orthorhombic La3BiO6 (Pbca), no spin by DFT (r2SCAN) → ρ_calc 6.59 g/cm^3, E_coh 6.17 eV atom⁻¹
tetragonal PbGe2O6 (P42/mnm) by DFT (r2SCAN) → bulk modulus B0 205 GPa
Sr4CdO5 (R-3m) by DFT (r2SCAN) → bulk modulus B0 102 GPa
SrZn4O5 (P3m1), (11-20) surface, atoms: as cut by band alignment in G0W0 (on r²SCAN's bands) → G0W0 ionization potential 5.85 eV, EA (G0W0) 3.87 eV
monoclinic ZrO2 by an optimally tuned hybrid (PBE-based, with a spin-orbit correction) → calculated Eg^dir − Eg (optimally tuned hybrid) 0.05 eV
rhombohedral La3Ga4 (R-3) by DFT (r2SCAN) → formation energy per atom -0.60 eV atom⁻¹
Ca2ZnN2 (I4/mmm) by r²SCAN+rVV10 → mean atomic volume 15.8 Å^3/atom [measured: volume = 16.26 Å³/atom (diffraction)]
tetragonal Ca2CoSi2O7 (P-421m) by r²SCAN+U → shear modulus G 34 GPa, E 92 GPa
Cu2HgSiS4 (Pmn21), Co on Cu's site by r²SCAN, against HSE06's band edges → donor ionization energy ΔED from the conduction band edge 0.51 eV, depth of the deepest CTL from the closest band edge 0.51 eV, peak emission energy Eem of the defect 0.90 eV, classical energy barrier to non-radiative capture at the defect 0.94 eV
monoclinic Hf5C4O (C2/m) by DFT (r2SCAN) → total magnetic moment per atom 0.00 μ_B/atom
Zr6P2N (C2/m) by DFT (r2SCAN) → elongation of the equilibrium crystal habit 1.04, ECS flatness 1.07, fraction of the Wulff shape covered by the predominant {hkl} family 36.4 %, area-averaged γ of the equilibrium crystal shape (ECS) 1.83 J m-2, ΔEf (5 nm particle) -0.993 eV atom⁻¹, equilibrium morphology sphericity 0.93
alpha-NaFeO2-type SrHfN2 (R-3m) by DFT (r2SCAN) → ρ_calc 8.56 g/cm^3, E_coh 6.03 eV atom⁻¹
hexagonal Ta2GeB (P63/mmc), (0001) surface plane by BEEF-vdW, on RPBE's structures → E_ads of CO (BEEF-vdW) -2.49 eV
orthorhombic Rb3AuPb4 (Pmmn) by DFT (r2SCAN) → calculated band gap 0.54 eV
triclinic Cu3AuGa4Te8 (P1) by hybrid DFT (HSE06) → calculated Eg (with SOC) 0.89 eV
cubic Nb3Pt (Fm-3m) by DFT (r2SCAN) → bulk modulus B0 210 GPa
rhombohedral Ba3La4O9 (R3) by HISS → calculated Eg (HISS) 5.03 eV, calculated excess of the smallest direct bandgap over the fundamental bandgap at the HISS level 0.00 eV
Cr3Si-type Mo3Si, (310) surface plane by r²SCAN+rVV10 → E_vac − EF 4.44 eV
rhombohedral Ba2NF (R-3m) by hybrid DFT (HSE06) → calculated minimum direct band gap 1.86 eV
orthorhombic K3AuTe (Pnma) by DFT (r2SCAN) → formation energy per atom -0.81 eV atom⁻¹
Hf6GaSb2 (P-62m) by DFT (r2SCAN) → total magnetic moment per atom 0.00 μ_B/atom
orthorhombic CaPdCd (Pnma) by DFT (r2SCAN) → ρ_calc 6.42 g/cm^3, signed distance to the hull of all other phases (positive above) -13 meV atom⁻¹, E_coh 3.05 eV atom⁻¹, DOS at EF 0.40 per eV per atom
rhombohedral PdS (R-3m) by vdW-DF-cx → calculated band gap 0.00 eV [measured: PdS (P42/m): band gap = 1.6 eV]
orthorhombic K2Ag2SnTe4 (Fmm2) by hybrid DFT (HSE06) → calculated band gap 0.99 eV